r2SCAN+D3(BJ) run on PtTe (R3̄m, no. 166), +2.4% uniaxial strain along [1-100] (remark: without LO-TO splitting) finished: highest-frequency Γ mode without LO–TO splitting = 179 cm-1; vs measured: PtTe (R-3m): highest zone-centre phonon 185.1 cm⁻¹ (film, Raman)
r²SCAN run on In4B2P3As3 (P3m1), at 4 GPa (remark: without LO-TO splitting) finished: highest-frequency Γ mode without LO–TO splitting = 744 cm-1
r²SCAN run on AuCu3O2 (P2) (remark: without LO-TO splitting) finished: highest-frequency Γ mode without LO–TO splitting = 657 cm-1
optB88-vdW run on Nb4AuZnC2 (P-6m2), on the lattice of Nb4AuAlC2 finished: density of states within about 0.2 eV of the Fermi energy = 0.520 states/eV per atom
AK13 run on Ba₃SiSeS₃O (R3m, no. 160) (remark: doubtful) finished: orientationally averaged effective hole mass (harmonic average) = 1.285 mₑ
PBEsol+D3(BJ) run on AgMgBr₃ (R3̄, no. 148) (remark: doubtful: it includes the strain energy of another functional's geometry) finished: heat of formation = -1.19 eV/atom
RS-DDH run on ordered Ba₂GeSe₀.₅S₃.₅ (P1, no. 1) finished: computed band gap = 3.75 eV
PBEsol run on Ge₄Sn₂S₄TeSe (Cm, no. 8), -1.5% biaxial strain in the (001) plane (remark: without LO-TO splitting) finished: highest-frequency Γ mode without LO–TO splitting = 249 cm-1
PBEsol+DMFT run on Ni₂PtMn (P4/mmm, no. 123) finished: computed band gap = 0.00 eV
PET-OMAD-S (machine-learned potential) run on HfNbN (Cmmm) finished: volume per atom = 14.2 Å^3/atom
evGW0@r2SCAN run on B2NP (Pmn21) finished: computed direct gap E_g,dir = 1.753 eV
Stillinger-Weber (force field) run on ordered Zn₀.₅Hg₀.₅Se₀.₅S₀.₂₅Te₀.₂₅ (Pm, no. 6) finished: G_H = 24.99 GPa, Young's modulus E in the Hill approximation = 66.39 GPa, ω_max(Γ) of the simulation cell = 403.9 cm-1, excess enthalpy over a mechanical mixture of Pm Hg₄Se₂STe and Pm Zn₄Se₂STe = 7.344 meV atom⁻¹, Voigt-Reuss-Hill Poisson ratio ν_VRH = 0.329, polycrystalline longitudinal sound velocity = 3.793 km s⁻¹